Simulation summary

DFT (PBEsol) run on barium sodium arsenide BaNa6As (R-3m, No. 166), in the unit cell of BaNa6Sb finished: average DOS within approximately ±0.2 eV of the Fermi level = 0.523 states/eV per atom
GFN1-xTB (tight binding) run on Mo3PtS7Te (Pm, No. 6) (remark: doubtful: it relaxed to a cell whose proportions differ from the given one's by over 8%) finished: volume = 18.8 Å3/atom
PET-OMat-S (machine-learned potential) run on CoRh4Ni2Cu intermetallic (P4mm, No. 99) finished: single-crystal elastic constant C44 = 127.5 GPa, ν (Hill average) = 0.290, aggregate compressional wave velocity VP = 5.311 km/s, isotropic aggregate VS = 2.888 km/s, θD from elastic constants = 411.4 K
DFT (PBEsol) run on Y5Pt4 intermetallic (C2/m, No. 12) finished: ΔHf = -1.08 eV/atom
vdW-DF-cx run on PtNiCu2Al6 intermetallic (P3m1, No. 156) finished: average DOS within approximately ±0.2 eV of the Fermi level = 0.185 states/eV per atom
DFT-LDA run on FeCoNi intermetallic (P3m1, No. 156), in the unit cell of RuCoNi finished: computed E_gap = 0.00 eV
CAM-B3LYP run on Na2H11PO8 (Pmn21), +1.5% uniaxial strain along [100] finished: computed minimum direct band gap = 10.35 eV
DFT (PBEsol) run on cubic SrTiO3 (Pm-3m) finished: ρ = 5.152 g/cm³, average nearest-neighbor distance = 2.109 Å, a = 3.896 Å, closest interatomic contact involving titanium = 1.948 Å [measured: density = 5.13 g/cm³ (isometric, single crystal), a = 3.905 Å (cubic perovskite, single crystal, XRD)]
PBEsol+D3(BJ) run on Al4CN2O (I-42m, No. 121) finished: computed minimum direct band gap = 2.386 eV
DFT (PBEsol) run on ordered Ba0.5Sr0.5ZnCl4 (I-4, No. 82) finished: reciprocal of the direction-averaged inverse hole effective mass = 1.486 mₑ, median optical transition energy = 8.927 eV
DFT (PBEsol) run on Nb4GaC2P (P-6m2, No. 187), at p = 1.5 GPa finished: average DOS within approximately ±0.2 eV of the Fermi level = 0.369 states/eV per atom
MACE-MPA-0 (machine-learned potential) run on copper platinum oxide CuPtO3 (Cmmm, No. 65) (remark: without LO-TO splitting) finished: maximum zone-center phonon frequency (no LO-TO splitting) = 519 cm⁻¹